DFT results

* Co₅Ru₂Ge₂Si₂ in P3m1, No. 156: MACE-MPA-0 (machine-learned potential) K_0 186 GPa
* SnCdMg₂O₄ in Pm, No. 6: SevenNet-0+D3(BJ) (machine-learned potential) K_0 97 GPa
* IrPd₂PtSi₄ in Pm, No. 6: SevenNet-l3i5 (machine-learned potential) K_0 164 GPa
* cubic ZrN: r2SCAN meta-GGA K_0 264 GPa; vs experimental value: bulk modulus = 248 GPa